Crystal  Space group  Case  Functional  Remark  Result  measured
CuCN  R3m  in the unit cell of AgCN  r²SCAN+D3(BJ)  doubtful: it relaxed to a cell whose proportions differ from the given one's by over 8%  softest optical mode frequency at q = 0 (negative if unstable) 194.7 1/cm  -
Cs₂KRbAu₄Se₄  Imm2  ε_[100] = +1%, uniaxial  PBEsol  -  computed minimum direct band gap 1.899 eV  -
BiPO₄  Cmcm  -  HSE06  -  computed minimum direct band gap 5.466 eV  -
Mg₄Hg₂Te₅S  P1  -  TASK  -  computed Eg 2.23 eV  -
Cs₃CdH₅  I4/mcm  -  mBEEF  -  mean atomic volume 27.1 Å³/atom  -
Ga₂Al₄N₃As₃  P3m1  -  LDA  -  density of electronic states g(E) within roughly 0.4 eV on either side of the Fermi level 0.088 states/eV per atom  -
La3YO  Pm-3m  at 1 GPa  AM05  -  density of electronic states g(E) within roughly 0.2 eV on either side of the Fermi level 0.825 states/eV per atom  -
Y2TeS  R-3m  -  HSE06  -  computed Eg 0.00 eV  -
monoclinic GaTe  -  -  PET-MAD-S 1.6+D3(BJ) (machine-learned potential)  -  mean atomic volume 30.3 Å³/atom  volume = 29.94 Å³/atom (diffraction)
Lu₂Se₃  C2/c  -  PBEsol  without LO-TO splitting  maximum zone-center phonon frequency (no LO-TO splitting) 199 1/cm  -
CdCu  P6̄m2  -  r²SCAN  doubtful  mean atomic volume 16.1 Å³/atom  -
Sb₂OSe₂  Cmc2₁  -  r²SCAN+D3(BJ)-ATM  -  mh* (harmonic average over directions) 0.547 m_e  -